First-principles data

Crystal	Space group	System	expt.	Method	Calculated Eg^dir [eV]
Sb2SeTe2	R3m, #160	nanosheet, layer number N = 1	bulk Sb2SeTe2 (alloy, R-3m): band gap = 0.38 eV (4.2 K, infrared transmission)	PBE+D3(BJ)	0.958